SrBi2Nb2O9 [Cmc21] by r²SCAN => volume 13.9 Å³/atom [experiment: volume 13.53 Å³/atom (diffraction)]
LaCuOS [P4/nmm, no. 129] by PBE => calculated least direct gap 1.67 eV [experiment: band gap 3.1 eV (ZrCuSiAs type, direct)]
K2AgVS4 [Fddd, no. 70] by HSEsol => calculated band gap 2.31 eV
Cu6Sn5 [C2/c] by vdW-DF3-opt2 => formation energy -0.03 eV/atom [experiment: formation enthalpy -77.4 kJ/mol (η', 298 K)]
V5Ge3 [I4/mcm, no. 140] by AM05 => spin moment of V 0.00 μB
L21 Ru2TiSn by MACE-MPA-0 (a learned potential that was trained on PBE), at its own relaxed structure and not DFT's => formation energy -0.60 eV/atom
CsLu7S11 [Cmce, no. 64] by revPBE+D3 => lattice constant a 15.051 Å, lattice constant b 13.240 Å, lattice constant c 18.603 Å [experiment: a = 15.228, b = 13.357, c = 18.777 Å (293 K, diffraction, on the paper's own axes)]
zinc-blende GaP [F-43m] by PBE (remark: of the electrons alone, at long wavelengths) => refractive index 3.26, birefringence 0.000 [experiment: refractive index 3.45 (zincblende, 298 K)]
IrS2 [Pnma, no. 62] by AM05 => volume 16.4 Å³/atom [experiment: volume 16.54 Å³/atom (diffraction)]
AlB2-type VB2 [P6/mmm] by vdW-DF3-opt2 => isotropic shear modulus 246 GPa, isotropic Young's modulus 576 GPa, isotropic Poisson's ratio 0.170, elastic constant C11 692 GPa, elastic constant C12 123 GPa, elastic constant C13 131 GPa [experiment: Young's modulus 510 GPa]
Tl2TeI6 [P21/c, no. 14] by r2SCANh => calculated least direct gap 2.43 eV [experiment: optical gap 1.47 eV (optical)]
stannite-type Cu2CoSnS4 by MS2 => volume 19.6 Å³/atom [experiment: volume 19.63 Å³/atom (diffraction)]
RbFeMo2O8 [P-3m1] by vdW-DF2 => formation energy -2.20 eV/atom
inverse Heusler Fe2CoSi [F-43m] by PBE+D3 => magnetic moment 1.23 μB/atom [experiment: saturation moment per atom 1.22 μB (polycrystal, 5 K, SQUID magnetometry at 5 T)]
chalcopyrite MgSiP2 [I-42d, no. 122] by AM05 => lattice constant a 5.736 Å, lattice constant c 10.111 Å [experiment: a = 5.718 Å (chalcopyrite, 298 K)]
C16 Zr2Ni by r2SCAN+D3 => bulk modulus 127 GPa [experiment: bulk modulus 119 GPa (CuAl2 (C16) type, extrapolated to 0 K)]